Formula  Space group  Case  Theory  Remark  Result  measured
Ba2CsI2P  P-6m2  Te on the I site (Te(I)), site fraction 1/8  PBE+D3  -  calculated largest Eg near the Fermi energy 1.493 eV; calculated E_LUMO − E_HOMO 0.000 eV  -
AlCuSSe  Cm  neutral Se-on-S antisite (Se(S)), -2.25% biaxial epitaxial strain on (11-20) (ordered-phase indexing), 36-atom simulation cell  r2SCAN0  -  calculated largest Eg near the Fermi energy 1.764 eV; calculated E_LUMO − E_HOMO 1.764 eV  -
indium copper oxide InCu7O4  C2/m  neutral In-on-Cu antisite (In(Cu)) (site 2 of 4), 36-site supercell  optB88-vdW  -  calculated largest Eg near the Fermi energy 0.354 eV; calculated E_LUMO − E_HOMO 0.354 eV  -
SnGe3SSe3  Pm  -  DFT (LDA)  -  calculated largest Eg near the Fermi energy 0.692 eV; calculated E_LUMO − E_HOMO 0.692 eV  -
gallium aluminum nitride GaAl2N3  P3m1  Sn on the Al site (Sn(Al)) (site 2 of 2), site fraction 1/8  DFT-HSE06  -  calculated largest Eg near the Fermi energy 3.150 eV; calculated E_LUMO − E_HOMO 0.000 eV  GaAl2N3 (alloy, P63mc): band gap = 4.87 eV (film, optical transmittance and reflectance)
wurtzite germanium carbide  P63mc  neutral C vacancy (V(C)), 48-site supercell  DFT-PBE  -  calculated largest Eg near the Fermi energy 0.972 eV; calculated E_LUMO − E_HOMO 0.000 eV  -
zinc blende gallium(III) phosphide  -  -  HSE06@PBE  -  calculated largest Eg near the Fermi energy 2.270 eV; calculated E_LUMO − E_HOMO 2.270 eV  band gap = 2.3 eV (p-type)
STe3Zn4  P-43m  neutral S interstitial (S(i)), 32-site supercell  HSE06@PBE  -  calculated largest Eg near the Fermi energy 2.200 eV; calculated E_LUMO − E_HOMO 2.200 eV  -
sodium tetrasulfide (NaS2)  I-42d  -  DFT-r2SCAN  -  calculated largest Eg near the Fermi energy 2.295 eV; calculated E_LUMO − E_HOMO 2.295 eV  -
Mg5ZnO6  Cm  neutral O vacancy (site 5 of 6), 36-atom cell  DFT (LDA)  -  calculated largest Eg near the Fermi energy 1.877 eV; calculated E_LUMO − E_HOMO 1.877 eV  -
Ga3InS2Se2  P3m1  neutral Se vacancy (V(Se)) (site 2 of 2), 32-site supercell  r2SCAN+D3(BJ)  -  calculated largest Eg near the Fermi energy 0.602 eV; calculated E_LUMO − E_HOMO 0.602 eV  -
monoclinic KO3Cl  P21/m  Te substituting for Cl, 1 in 8  r2SCAN+D3(BJ)-ATM  -  calculated largest Eg near the Fermi energy 4.469 eV; calculated E_LUMO − E_HOMO 1.035 eV  undoped KO3Cl (P21/m): band gap = 8.0 eV (reflection and photoemission yield spectra)
indium yttrium scandium nitride InYSc2N4  Pmm2  -  DFT (LDA)  -  calculated largest Eg near the Fermi energy 0.847 eV; calculated E_LUMO − E_HOMO 0.847 eV  -
N2OTiZr  Cc  neutral N vacancy (V(N)) (site 2 of 2), 30-site supercell  DFT-PBE  -  calculated largest Eg near the Fermi energy 1.126 eV; calculated E_LUMO − E_HOMO 0.000 eV  -
α-germanium(IV) nitride  -  -  PBE0@PBE  -  calculated largest Eg near the Fermi energy 4.124 eV; calculated E_LUMO − E_HOMO 4.124 eV  -
Al4AsGa4P7  P3m1  neutral Ga-on-Al antisite (Ga(Al)) (site 1 of 4), 48-site supercell  PBEsol+D3(BJ)  -  calculated largest Eg near the Fermi energy 1.082 eV; calculated E_LUMO − E_HOMO 1.082 eV  -
S3Se3Te2W4  P3m1  Bi on the Te site (Bi(Te)) (site 1 of 2), site fraction 1/6  rev-vdW-DF2  doubtful: the moment doesn't fit the electron count, so bands are partly filled on this k-mesh  calculated largest Eg near the Fermi energy 0.269 eV; calculated E_LUMO − E_HOMO 0.000 eV  -
magnesium zinc oxide MgZnO2  R3m  -  PBE0@PBE  -  calculated largest Eg near the Fermi energy 4.100 eV; calculated E_LUMO − E_HOMO 4.100 eV  MgZnO2 (alloy, P63mc): band gap = 4.5 eV (film)
Mg3CdZn2Se6  P3m1  neutral Mg-on-Zn antisite (site 2 of 2), 36-atom cell  HSE06@PBE  -  calculated largest Eg near the Fermi energy 2.266 eV; calculated E_LUMO − E_HOMO 2.266 eV  -
C6Si5Sn  P31m  neutral C-on-Si antisite (C(Si)) (site 2 of 2), 36-site supercell  GFN1-xTB (tight binding)  -  calculated largest Eg near the Fermi energy 2.827 eV; calculated E_LUMO − E_HOMO 2.827 eV  -
O5S3W4  -  nanosheet  DFT (LDA)  -  calculated largest Eg near the Fermi energy 1.400 eV; calculated E_LUMO − E_HOMO 1.400 eV  -
cubic zinc sulphide  -  neutral Zn interstitial (Zn(i)), 32-site supercell  HSE06@PBE  -  calculated largest Eg near the Fermi energy 2.294 eV; calculated E_LUMO − E_HOMO 1.080 eV  undoped ZnS (β, F-43m): band gap = 3.6 eV (0 K)
Cd5SSe6Zn2  R3m  -  B3LYP  -  calculated largest Eg near the Fermi energy 1.892 eV; calculated E_LUMO − E_HOMO 1.892 eV  -
barium scandium tantalum oxide Ba2ScTaO6  P4/mmm  Cl on the O site (Cl(O)) (next to 1 Ta), site fraction 1/24  r2SCAN+D3(BJ)  -  calculated largest Eg near the Fermi energy 1.735 eV; calculated E_LUMO − E_HOMO 0.000 eV  undoped Ba2ScTaO6 (Fm-3m): band gap = 4.66 eV (powder, diffuse reflectance)
Ge5N8Si  F-43m  C on the N site (C(N)) (next to 4 Ge), site fraction 1/16  DFT-PBE  -  calculated largest Eg near the Fermi energy 1.293 eV; calculated E_LUMO − E_HOMO 0.000 eV  -
α-Si3N4  P31c  -  DFT-PBEsol  -  calculated largest Eg near the Fermi energy 4.551 eV; calculated E_LUMO − E_HOMO 4.551 eV  optical gap = 5.6 eV (powder, diffuse reflectance edge)
MoS5Se3W3  Cm  -  DFT (LDA)  -  calculated largest Eg near the Fermi energy 0.733 eV; calculated E_LUMO − E_HOMO 0.733 eV  -
luzonite-type As4Ga3In  -  neutral In vacancy (V(In)), 32-site supercell  HSEsol  doubtful: the moment doesn't fit the electron count, so bands are partly filled on this k-mesh  calculated largest Eg near the Fermi energy 0.472 eV; calculated E_LUMO − E_HOMO 0.000 eV; total spin magnetic moment of the cell 0.750 μB; max. atomic spin moment ms 0.076 μB  In0.25Ga0.75As (alloy, F-43m): band gap = 1.18 eV (film, strained on GaAs, optical measurement)
AlB4GaN6  P3m1  -  HSE06@PBE  -  calculated largest Eg near the Fermi energy 4.509 eV; calculated E_LUMO − E_HOMO 4.509 eV  -
Cd4SeTe3  R3m  V substituting for Cd (site 1 of 4), 25% V  PW91  -  calculated largest Eg near the Fermi energy 0.202 eV; calculated E_LUMO − E_HOMO 0.000 eV  -
aluminum indium gallium oxide Al2InGaO6  R3  -  HSE06@PBE  -  calculated largest Eg near the Fermi energy 4.854 eV; calculated E_LUMO − E_HOMO 4.854 eV  -
BAlP2  P3m1  Sc substituting for Al, 1 in 9  PBE0  -  calculated largest Eg near the Fermi energy 1.767 eV; calculated E_LUMO − E_HOMO 1.767 eV  -